First-principles data

According to DFT (PBEsol), WC-type hafnium monosulfide has an electronic density of states near the Fermi level (within about 0.4 eV) of 0.123 states/eV per atom and an ω_max(Γ) of the simulation cell of 350.8 1/cm.

According to TM, Zr6CB5 (P4/mmm) has an electronic density of states near the Fermi level (within about 0.4 eV) of 0.544 states/eV per atom.

According to optB88-vdW, Sn3TeSe8 (R-3m) (+1.5% shear strain between [11-20] and [0001]) has an electronic density of states near the Fermi level (within about 0.4 eV) of 0.180 states/eV per atom.

According to HSE06 hybrid DFT, Ta3C2As (P6_3/mmc) has an electronic density of states near the Fermi level (within about 0.4 eV) of 0.340 states/eV per atom.

According to DFT-LDA, BiInO2 (C2/m) has an electronic density of states near the Fermi level (within about 0.4 eV) of 0.148 states/eV per atom.

According to r2SCAN+D3(BJ)-ATM, AlB2N2P (P3m1) has an electronic density of states near the Fermi level (within about 0.4 eV) of 0.059 states/eV per atom.

At the HSE03+SOC level, Zr5HfN6 (P4/mmm) shows an electronic density of states near the Fermi level (within about 0.4 eV) of 0.285 states/eV per atom.

At the DFT (PBEsol) level, Fe5Ge (C2/m) shows an electronic density of states near the Fermi level (within about 0.4 eV) of 0.851 states/eV per atom, a spin polarization near EF of -8.18 %, an ω_max(Γ) of the simulation cell of 304.2 1/cm and a maximum atom-resolved spin moment of 2.413 Bohr magnetons.

Experimentally, NdMg3 (Fm-3m) has an ordered moment of 1.3 μB (for Nd, 2 K, neutron diffraction). According to PBEsol+U, beta1-NdMg3 (remark: doubtful: the run may have ended in a false, metastable or unconverged electronic or spin state) has an electronic density of states near the Fermi level (within about 0.4 eV) of 1.507 states/eV per atom, a spin polarization near EF of 51.71 % and a maximum atom-resolved spin moment of 3.664 Bohr magnetons.

At the HLE17 level, CSi11 (P3m1) shows an electronic density of states near the Fermi level (within about 0.4 eV) of 0.034 states/eV per atom.

At the PBEsol+SOC level, ZrV4S5Se5 (P3m1) shows an electronic density of states near the Fermi level (within about 0.4 eV) of 0.660 states/eV per atom, a maximum atom-resolved spin moment of 1.097 Bohr magnetons and a largest absolute orbital contribution to an atom's magnetic moment of 0.013 Bohr magnetons.

According to optB88-vdW, InAlAu2Pd8 (P-1) has an electronic density of states near the Fermi level (within about 0.4 eV) of 0.602 states/eV per atom.

According to WC, Ru3Nb2Y (P4/mmm) has an electronic density of states near the Fermi level (within about 0.4 eV) of 0.838 states/eV per atom.

According to MS-B86bl, MgHfAsP (P2/m) has an electronic density of states near the Fermi level (within about 0.4 eV) of 0.167 states/eV per atom and a mixing energy relative to MgHfAs2 and MgHfP2 in the R-3m structure of 10.74 meV per atom.

According to optPBE-vdW, ZnAu2MgBa (F222) has an electronic density of states near the Fermi level (within about 0.4 eV) of 0.451 states/eV per atom.

At the optB88-vdW level, Sc6CoO12 (R-3) shows an electronic density of states near the Fermi level (within about 0.4 eV) of 0.499 states/eV per atom, a spin polarization near EF of -54.77 % and a maximum atom-resolved spin moment of 1.438 Bohr magnetons.

According to DFT (PBEsol), PbTiAlSnO6 (Pm) has an electronic density of states near the Fermi level (within about 0.4 eV) of 0.213 states/eV per atom.

According to r2SCAN meta-GGA, HgZnZr2Sc8 (I4/mmm) has an electronic density of states near the Fermi level (within about 0.4 eV) of 1.274 states/eV per atom, an ω_max(Γ) of the simulation cell of 221.6 1/cm and a mixing energy relative to Sc4ZrZn and Sc4ZrHg in the P4/mmm structure of 7.098 meV per atom.

At the BEEF-vdW level, In3CuLa (Fmm2) shows an electronic density of states near the Fermi level (within about 0.4 eV) of 0.420 states/eV per atom.

According to HSE06 hybrid DFT, CuLiFrPo2 (I-4m2) has an electronic density of states near the Fermi level (within about 0.4 eV) of 0.356 states/eV per atom.

According to rMGGAC, Pt4S3Se5 (P3m1) ((0001) biaxial strain, ε = +3%) has an electronic density of states near the Fermi level (within about 0.4 eV) of 0.186 states/eV per atom.

According to r2SCAN meta-GGA, MoTa2N3 (R32) has an electronic density of states near the Fermi level (within about 0.4 eV) of 0.357 states/eV per atom, an ω_max(Γ) of the simulation cell of 580.3 1/cm and a mixing energy relative to MoN and TaN in the P-6m2 structure of -4.277 meV per atom.

According to r2SCAN-L, Ga4InAlP2Sb4 (Cm) has an electronic density of states near the Fermi level (within about 0.4 eV) of 0.069 states/eV per atom.

According to DFT-LDA, Cu2Ni4FeMnN2 (I4/mmm) (remark: not the ground state) has an electronic density of states near the Fermi level (within about 0.4 eV) of 0.907 states/eV per atom, a spin polarization near EF of -28.90 % and a maximum atom-resolved spin moment of 2.858 Bohr magnetons.

According to PBEsol+SOC, IrCo3Ba2As4 (C222) has an electronic density of states near the Fermi level (within about 0.4 eV) of 0.734 states/eV per atom, a maximum atom-resolved spin moment of 0.577 Bohr magnetons and a largest absolute orbital contribution to an atom's magnetic moment of 0.020 Bohr magnetons.

According to r2SCAN meta-GGA, La6As2SbP3 (C2/m) has an electronic density of states near the Fermi level (within about 0.4 eV) of 0.113 states/eV per atom and an ω_max(Γ) of the simulation cell of 237.6 1/cm.

According to rVV10, SnTiNb2S8 (P-1) (uniaxial strain ε = -1.5% along [001]) has an electronic density of states near the Fermi level (within about 0.4 eV) of 0.434 states/eV per atom, a ΔE vs. the undeformed cell of 1.727 meV per atom and a uniaxial stress (+ tensile, − compressive) of -1.690 GPa.

According to DFT (PBEsol), Hf3Ti3Mo2Ga4 (C2/m) has an electronic density of states near the Fermi level (within about 0.4 eV) of 0.515 states/eV per atom, a G_VRH of 67.80 GPa, an aggregate Young's modulus Y (VRH) of 176.0 GPa, an ω_max(Γ) of the simulation cell of 285.2 1/cm, a mixing energy relative to Ti3MoGa2 and Hf3MoGa2 in the Cmmm structure of 30.43 meV per atom and a Poisson's ratio (Voigt–Reuss–Hill average) of 0.298.

At the LAK level, Mg2LaAs2 (C2/m) shows an electronic density of states near the Fermi level (within about 0.4 eV) of 0.331 states/eV per atom.

According to r2SCAN+SOC, ZnW2O4 (Fd-3m) ((111) biaxial strain, ε = -0.75%) has an electronic density of states near the Fermi level (within about 0.4 eV) of 0.388 states/eV per atom.

According to optB88-vdW, Zn3N2 (trizinc dinitride) (C2/m) has an electronic density of states near the Fermi level (within about 0.4 eV) of 0.034 states/eV per atom.

At the r2SCAN+rVV10 level, BiNiIn2AgSb (C2) shows an electronic density of states near the Fermi level (within about 0.4 eV) of 0.438 states/eV per atom and a mixing energy relative to AgIn2NiBi2 and AgIn2NiSb2 in the F222 structure of -3.191 meV per atom.